Crystal, Space group, System, expt., Functional, Result
Au2Ag2In, C2/m, -, -, SevenNet-l3i5 (machine-learned potential), shear modulus (Hill average) 8.01 GPa; Young's modulus (Hill average) 23.40 GPa; Poisson's ratio (Hill average) 0.460; longitudinal speed of sound in a polycrystal 2.904 km/s; transverse speed of sound in a polycrystal 0.793 km/s; elastic Debye temperature 101.2 K
Cd4SSe2Te, Cm, -, -, r2SCAN meta-GGA, formation energy -0.72 eV/atom
GeCdSn2SbAs3, Cm, -, -, r²SCAN+rVV10, density of states within about 0.2 eV of the Fermi level 0.212 states/eV per atom
Mo3Ni2 intermetallic, C2/m, at the lattice parameters of Fe3Ni2, -, DFT (PBEsol), mean distance to the nearest neighbour 2.338 Å; mean distance from the Mo site to its 14 nearest neighbours 2.611 Å
Hf2InN (hafnium indium nitride), R3m, -, -, r2SCAN meta-GGA, volume 16.8 Å³/atom
Ba3In2O6 (barium indium oxide), I4/mmm, -, volume = 17.33 Å³/atom (diffraction), MS1, volume 17.6 Å³/atom
PdNi8 intermetallic, I4/mmm, -, -, DFT (PBEsol), transverse speed of sound in a polycrystal 3.210 km/s; elastic Debye temperature 481.7 K
Cu2MnGeS2Te2, Fmm2, -, -, HISS, net magnetic moment 0.62 μB/atom
Ba2SrCaAu intermetallic, P4/mmm, -, -, PET-OMat-S (machine-learned potential), volume 49.9 Å³/atom
In2GaF5, I4mm, +1% uniaxial strain along [110], -, GW (G0W0 from r²SCAN), calculated smallest direct gap 4.982 eV
Sc3ZnC, Pm-3m, -, -, HSE06 hybrid DFT, lowest optical phonon at the zone centre (negative if imaginary) 115.4 cm⁻¹
HfNi2Si2, I4/mmm, -, -, r²SCAN+rVV10, density of states within about 0.2 eV of the Fermi level 0.497 states/eV per atom